| Compound | Space group | System | Theory | Remark | Result | experiment |
|---|---|---|---|---|---|---|
| fcc-Al Σ9 ATGB with boundary planes (11 11 -1) and (-1-11) and rotation axis [1-10] | - | - | r2SCAN + Landauer transport | this method missed its lab check | area-specific resistance 0.432 fΩ m²; average electron reflection coefficient, incident from the (11 11 -1) grain 36.8 %; average electron reflection coefficient, incident from the (-1-11) grain 38.0 %; area-normalised Landauer conductance, G/A 0.8660 ×10¹⁵ S/m² | - |
| cubic Y2O3 | Ia-3 | Mg migration by the interstitial mechanism, path: the lowest for long-range travel, charge +2 | PBEsol | not checked against measurements | activation energy for migration 1.03 eV | - |
| the gas-phase ligand exchange Si(OCH3)4 + SiH2Cl2 → SiCl(OCH3)3 + SiH2ClOCH3 | - | - | r2SCAN-D4//ωB97X-D3(BJ) | not checked against measurements; part of the path wasn't followed, so the barrier may be higher | enthalpy of activation at 298 K (singlet pathway, from separated reactants) 84.1 kJ/mol | - |
| (NH<sub>2</sub> + H)/AlN(10-10) at full coverage (one NH<sub>2</sub> atop each surface Al, one H atop each surface N) | - | band of the wag of NH2 bonded to Al and Hf (mixed with the twist of NH2 bonded to Al and Hf; 2 modes per cell) at the reacting site after the step N-H* + Hf(NEtMe)4 → N-Hf(NEtMe)3* + HNEtMe, 0.9 nm² supercell | r2SCAN+rVV10 | noisy force constants; the product may have lower forms | proportion of the band due to the named motion 43 % | - |
| ZrO<sub>2</sub> in the tetragonal P42/nmc structure with Y replacing 6.25% of the cations, charge-balanced by vacancies on 1.56% of the O sites | - | epitaxially strained to the (001) plane of the polar phase at +1% biaxial strain, in its own lowest-energy orientation, single Zr<sub>30</sub>Y<sub>2</sub>O<sub>63</sub> SQS | LDA | not checked against measurements | pseudocubic short-axis length 5.012 Å; pseudocubic lattice parameter b<sub>pc</sub>, with a<sub>pc</sub> ≤ b<sub>pc</sub> ≤ c<sub>pc</sub> 5.082 Å; longest edge of the pseudocubic cell 5.273 Å | - |
| 4-layer stack of InSe in AbbA BccB CbbC BccB stacking | - | stacking notation starts at the bottom, capitals mark anions | rev-vdW-DF2 | not checked against measurements | change in average atomic-site electrostatic potential from layer 1 to layer 2 (numbered from the bottom up) 9.2 mV; change in average atomic-site electrostatic potential from layer 2 to layer 3 (numbered from the bottom up) -0.3 mV; change in average atomic-site electrostatic potential from layer 3 to layer 4 (numbered from the bottom up) -18.9 mV | - |
| methyl-functionalized amorphous SiO<sub>2</sub> (model of SiOCH) with 2.8 Si-CH<sub>3</sub>/nm² and 1.4 OH/nm² | - | RuO4 adsorbed on a full inhibitor layer of butanoic acid (bound by nPrCOOH + OH* → C4H7O2* + H2O; 0.7 per nm²), 1.45 nm² surface unit cell | rev-vdW-DF2//r2SCAN+rVV10 | not checked against measurements; one patch of a glass that a learned potential made; the slab may have a lower form | molecular E<sub>ads</sub>, negative for exothermic adsorption -0.27 eV | - |
| Si(001)-2x1:H | - | reaction Si3H8(g) + H* → SiH3* + Si2H6(g) (exchange with a surface group; the molecule's Si atom gives one of its own H atoms to the leaving group, and takes the surface's) at a surface Ge atom next to Si, surface cell area 2.36 nm² | r2SCAN+rVV10 | not checked against measurements | energy of adsorption before reaction, with negative values for bound states -0.41 eV; overall reaction energy, from separated reactants to separated products -0.35 eV; energy change from separated reactants to products still adsorbed on the surface -0.66 eV; energy cost of desorbing the gaseous product from the surface 0.31 eV | - |
| isolated system of one neutral strontium atom and one neutral osmium atom | - | lowest potential curve found, separated-atom asymptote set to zero | scalar-relativistic Hartree-Fock | not checked against measurements | interaction energy at a separation of 0.8 Å 615.2 eV; interaction energy at a separation of 0.9 Å 376.9 eV; interaction energy at a separation of 1 Å 233.2 eV | - |
| gaseous BF(NH2) | - | name: amidofluoroboron | PBE0-D3(BJ)//ωB97X-D3(BJ) | not checked against measurements | ionisation energy (vertical) 8.93 eV; IP_ad 7.29 eV; EA_vert 0.05 eV; adiabatic electron affinity 0.26 eV; vertical detachment energy (VDE) of the anion 0.57 eV | - |
| In-Ga-Zn oxide (amorphous, 2:1:1 metal atomic ratio) | - | O atom (bonded to 2 In and 2 Zn; 3.94 Å from the defect) at an O vacancy holding two H (charge +2; as one H on metal and a hydroxyl; the missing O was bonded to 3 In; nearest metals In at 1.9 Å, In at 2.1 Å, In at 2.3 Å, In at 3.1 Å and Ga at 3.3 Å) | LAK on r2SCAN geometries | such values missed their lab check; a learned potential made the glass | nuclear quadrupole coupling constant C_Q of ¹⁷O -1.79 MHz | - |
| NiLaSb | P6<sub>3</sub>/mmc, hexagonal | - | r²SCAN | - | lattice parameter a 4.396 Å; unit-cell parameter c 8.543 Å | a = 4.406, c = 8.396 Å (X-ray powder diffraction) |